Calculated properties

crystal  space group  system  functional  result  experimental value
Ba₂CaTi₃O₉  P4/mmm  -  GGA-PBE  lattice constant a 3.981 Å; lattice constant c 11.93 Å; density 5.287 g/cm³; mean distance to the nearest neighbour 2.136 Å; shortest distance from Ba to its first shell of neighbours 2.815 Å; longest distance from Ba to its first shell of neighbours 2.876 Å  -
LiCo₂S₂O₂  Cm  (001) plane strained biaxially by +2.4%  GGA-PBEsol  lattice constant a 10.54 Å; lattice constant b 6.206 Å; lattice constant c 6.286 Å; density 4.395 g/cm³; mean distance to the nearest neighbour 1.980 Å; shortest distance from S to its first shell of neighbours 2.181 Å  -
Pt₄Pd  C2/m  (001) plane strained biaxially by -0.5%  GGA-PBEsol  lattice constant a 9.124 Å; lattice constant b 2.750 Å; lattice constant c 6.784 Å; density 19.81 g/cm³; mean distance to the nearest neighbour 2.741 Å; shortest distance from Pt to its first shell of neighbours 2.741 Å  -
PbHfO3  P4mm  -  GGA-PBE  lattice constant a 4.163 Å; lattice constant c 4.238 Å; density 9.807 g/cm³; mean distance to the nearest neighbour 2.161 Å  -
NaScF4  P-6  -  r²SCAN  lattice constant a 5.803 Å; lattice constant c 6.488 Å; density 3.789 g/cm³; mean distance to the nearest neighbour 2.174 Å; shortest distance from F to its first shell of neighbours 2.123 Å; longest distance from F to its first shell of neighbours 2.692 Å  -
ZrTi2MoN4  R3m  -  GGA-PBE  lattice constant a 3.081 Å; lattice constant c 30.23 Å; density 6.795 g/cm³; mean distance to the nearest neighbour 2.159 Å; shortest distance from Ti to its first shell of neighbours 2.119 Å; longest distance from Ti to its first shell of neighbours 2.164 Å  -
Cd₆S₅Se  P3m1  -  GGA-PBEsol  lattice constant a 4.146 Å; lattice constant c 20.27 Å; density 5.027 g/cm³; mean distance to the nearest neighbour 2.529 Å; shortest distance from S to its first shell of neighbours 2.516 Å; longest distance from S to its first shell of neighbours 2.526 Å  -
YAl2Si2  P-3m1  -  r²SCAN  lattice constant a 4.179 Å; lattice constant c 6.608 Å; density 3.307 g/cm³; mean distance to the nearest neighbour 2.590 Å; shortest distance from Al to its first shell of neighbours 2.495 Å; longest distance from Al to its first shell of neighbours 2.514 Å  a = 4.195, c = 6.581 Å (diffraction)
In4P2AsSb  R3m  -0.8% biaxial strain in the (0001) plane  GGA-PBE  lattice constant a 4.335 Å; lattice constant c 43.19 Å; density 5.088 g/cm³; mean distance to the nearest neighbour 2.633 Å; shortest distance from Sb to its first shell of neighbours 2.766 Å; longest distance from Sb to its first shell of neighbours 2.861 Å  -
C₅SnN₈  I4̄  -  GGA-PBEsol  lattice constant a 6.629 Å; lattice constant c 5.564 Å; density 3.950 g/cm³; mean distance to the nearest neighbour 1.389 Å; shortest distance from Sn to its first shell of neighbours 2.061 Å; longest distance from Sn to its first shell of neighbours 2.061 Å  -
CdScS₂Cl  P2/m  -  LDA  lattice constant a 3.870 Å; lattice constant b 3.586 Å; lattice constant c 7.881 Å; density 4.022 g/cm³; mean distance to the nearest neighbour 2.524 Å; β of the conventional cell 104.1 °  -
YVAs₂  P4/mmm  -  GGA-PBEsol  lattice constant a 3.863 Å; lattice constant c 5.431 Å; density 5.937 g/cm³; mean distance to the nearest neighbour 2.716 Å; shortest distance from Y to its first shell of neighbours 2.716 Å; longest distance from Y to its first shell of neighbours 2.731 Å  -
Hf₃ZrN₂  Amm2  -  GGA-PBE  lattice constant a 3.273 Å; lattice constant b 7.568 Å; lattice constant c 7.621 Å; density 11.52 g/cm³; mean distance to the nearest neighbour 2.243 Å  -
In₂GaAlN₄  Cm  uniaxial [100] strain of +0.75%  GGA-PBEsol  lattice constant a 11.22 Å; lattice constant b 3.322 Å; lattice constant c 5.740 Å; density 6.034 g/cm³; mean distance to the nearest neighbour 1.967 Å; shortest distance from Al to its first shell of neighbours 1.869 Å  -
Ca₂MnSn₂O₇  P4̄2₁m  -  PBE+U  lattice constant a 8.691 Å; lattice constant c 5.553 Å  -
Pt8Ge3Si5  Pm  +2% uniaxial strain along [100]  r²SCAN  lattice constant a 5.777 Å; lattice constant b 7.243 Å; lattice constant c 5.999 Å; density 12.69 g/cm³; mean distance to the nearest neighbour 2.433 Å; shortest distance from Ge to its first shell of neighbours 2.501 Å  -